Calculated properties

[PBEsol] CdZn3S4 (space group P3m1), under uniaxial strain of -2.4% in the [1-100] direction: lattice parameter a = 3.796 Å, c = 12.80 Å, volumetric mass density = 4.465 g/cm3, mean NN distance = 2.334 Å, smallest first-neighbour distance of sulfur = 2.304 Å, maximum distance from S to its first-shell neighbors = 2.500 Å
[PBEsol] In3GaN4 (space group C2/m), -0.8% biaxial strain in the (001) plane: effective mass of electrons = 0.09 m_e
[PBE+U] Eu2Fe15Al2C3 (space group R-3m): ΔHf = -0.03 eV per atom
[PBE] BaCaLuAsO6 (space group P42/mmc), +1% (001) biaxial strain: effective mass of electrons = 0.37 m_e
[PBEsol] Sc6FeTe2 (space group P-62m): lattice parameter a = 7.620 Å, c = 3.737 Å, volumetric mass density = 5.133 g/cm3, mean NN distance = 2.791 Å; vs experimental value: a = 7.665, c = 3.823 Å (polycrystal, 1.5 K, neutron diffraction)
[PBEsol0] Cd5HgSe3Te3 (space group Cm): calculated E_gap = 1.35 eV
[GFN1-xTB (tight binding)] IrCo3Si4 (space group R3), uniaxial [0001] strain of +2%, laterally clamped: lowest optical phonon frequency at Γ (imaginary shown as negative) = 110.6 cm⁻¹
[LDA] Re2S3Te (space group P3m1): V/N = 18.4 Å3/atom